r²SCAN predicts that La1 Sc1 Sn1 in P4/nmm has a N_5d(E<sub>F</sub>) of La in states/(eV·La atom) of 0.52, a N_4f(E<sub>F</sub>) of La in states/(eV·La atom) of 0.081, a N_3d(E<sub>F</sub>) of Sc in states/(eV·Sc atom) of 0.97, a N_5s(E<sub>F</sub>) of Sn in states/(eV·Sn atom) of 0.012 and a N_5p(E<sub>F</sub>) of Sn in states/(eV·Sn atom) of 0.11.
r2SCAN+rVV10 predicts that Bi2 Se3 in C2/m has a hole effective mass m<sub>h</sub>* at 11° from [001] of 0.76 m0, a b-axis hole effective mass of 0.84 m0 and a m<sub>h</sub>* (11° from a*) of 1.1 m0. Experiment gives Bi2 Se3 (R-3m) a hole mass of 0.24 m_e (in the basal plane, magneto-transport).
r²SCAN gives Y5Si2B8 in P4/mbm a bulk modulus K of 129 GPa.
r²SCAN gives Cr1 Ga5 Hf1 in P4/mmm a DOS at the Fermi level (SOC included) of 0.31 per eV per atom.